{"formula": "Ba2PrTaO6", "sg": "C2/m", "xc": "r2SCAN", "volume per atom [Å^3/atom]": 16.0}
{"formula": "MnFe2O2F4", "sg": "Pbcn", "xc": "r2SCAN+U", "volume per atom [Å^3/atom]": 11.4}
{"formula": "YbCuAl2", "sg": "R-3m", "xc": "r2SCAN", "volume per atom [Å^3/atom]": 17.7}
{"formula": "SrPtGe", "sg": "Pnma", "xc": "r2SCAN", "volume per atom [Å^3/atom]": 21.6}
{"formula": "KOs2B2", "sg": "I4/mmm", "xc": "r2SCAN", "volume per atom [Å^3/atom]": 18.5}
{"formula": "Lu2Co7Pd5", "sg": "I4/mmm", "xc": "r2SCAN", "volume per atom [Å^3/atom]": 14.0}
{"formula": "magnesium hexafluorostannate", "sg": "R-3", "xc": "r2SCAN", "volume per atom [Å^3/atom]": 13.4}
{"formula": "K4BeP2", "sg": "I4/mmm", "xc": "r2SCAN+rVV10", "volume per atom [Å^3/atom]": 36.2, "expt.": "K4BeP2 (R-3m): volume 32.36 Å³/atom (diffraction)"}
{"formula": "CoTcCl6", "sg": "R3", "xc": "r2SCAN+U+rVV10", "volume per atom [Å^3/atom]": 23.1}
{"formula": "MgCoNiGa", "sg": "F-43m", "case": "without spin polarization", "xc": "r2SCAN", "volume per atom [Å^3/atom]": 12.3}
{"formula": "beryllium hydride", "sg": "I-43m", "xc": "r2SCAN", "volume per atom [Å^3/atom]": 10.1, "expt.": "BeH2 (Ibam): volume 8.09 Å³/atom (diffraction)"}
{"formula": "Ba2V3RuAs4", "sg": "C2/m", "xc": "r2SCAN", "volume per atom [Å^3/atom]": 21.8}